First-principles data

chalcopyrite MgSiP2
functional: r²SCAN+rVV10
volume: 21 Å³ per atom
observed: volume = 20.65 Å³/atom (diffraction)

rhombohedral perovskite CuLaO3
functional: r²SCAN+U
volume: 12 Å³ per atom
observed: volume = 11.54 Å³/atom (diffraction)

MnCu5 in C2/m
functional: DFT-r2SCAN
volume: 12 Å³ per atom

RhFeCa2O6 in P21/c, no. 14
functional: r²SCAN+U
volume: 11 Å³ per atom

Co3LaGeC in P6/mmm, no. 191
functional: DFT-r2SCAN
volume: 13 Å³ per atom

MoZr2O6 in P-1, no. 2
functional: r²SCAN+U
volume: 11 Å³ per atom

ThCN in C2/m, no. 12
functional: DFT-r2SCAN
volume: 17 Å³ per atom

Ge2TeS in P21/m
functional: r²SCAN+rVV10
volume: 25 Å³ per atom

SbI in C2/m
functional: r²SCAN+rVV10
volume: 38 Å³ per atom

brownmillerite Sr2In2O5 in Ima2
functional: DFT-r2SCAN
volume: 16 Å³ per atom
observed: volume = 15.46 Å³/atom (diffraction)

Zn2CdTe3 in Cc, no. 9
functional: r²SCAN+rVV10
volume: 30 Å³ per atom

BaMg2S3 in Immm
functional: DFT-r2SCAN
volume: 23 Å³ per atom